DFT results

Formula  Space group  System  Method  Remark  Result  experimental value
TlTe  I4/mcm  -  MACE-MPA-0 (machine-learned potential)  -  volume 34.8 Å³ per atom  volume 32.37 Å³/atom (diffraction)
Zr$_{3}$HfSi$_{4}$  Pm  +1.2% shear strain between [100] and [010]  optB88-vdW  -  density of states within about 0.2 eV of the Fermi level 0.256 states/eV per atom  -
SrAu2S4  I41/a  -  DFT-PBEsol  doubtful: it includes the strain energy of another functional's geometry  formation energy -0.69 eV per atom  -
GeSiN$_{2}$O  Cm  -  SCAN  -  volume 12.9 Å³ per atom  -
half-Heusler YNiBi  F-43m  -3% biaxial strain in the (001) plane  PET-OMAD-S (machine-learned potential)  -  lowest optical phonon at the zone centre (negative if imaginary) 144.0 cm⁻¹  -
HfTiS2Se2  -  sheet, +1.5% uniaxial strain along a shortest lattice vector  DFT-HSE06  -  ionization potential 6.06 eV  -
Ga2AlP2As  P3m1  -1% uniaxial strain along [1-100]  DFT-PBE  -  volume 21.9 Å³ per atom  -
In2AlNSb2  P3m1  at 2 GPa  RPBE  -  computed band gap 0.00 eV  -
W4S3Se5  Cm  -0.75% biaxial strain in the (100) plane  CHGNet 0.3.0+D3(BJ) (machine-learned potential)  -  volume 18.8 Å³ per atom  -
Mn$_{3}$Ag$_{2}$Na$_{4}$O$_{6}$  C2/c  -  PBE+U  -  lattice constant a 12.88 Å; lattice constant b 12.42 Å; lattice constant c 5.989 Å; β of the conventional cell 111.2 °  -
CdHf$_{2}$  I4/mmm  -  DFT-r2SCAN  -  lowest optical phonon at the zone centre (negative if imaginary) 88.01 cm⁻¹  -
AlAg  R-3m  -  PBE+rVV10L  -  density of states within about 0.2 eV of the Fermi level 0.354 states/eV per atom; mean Fermi velocity 9.579 10⁵ m/s  -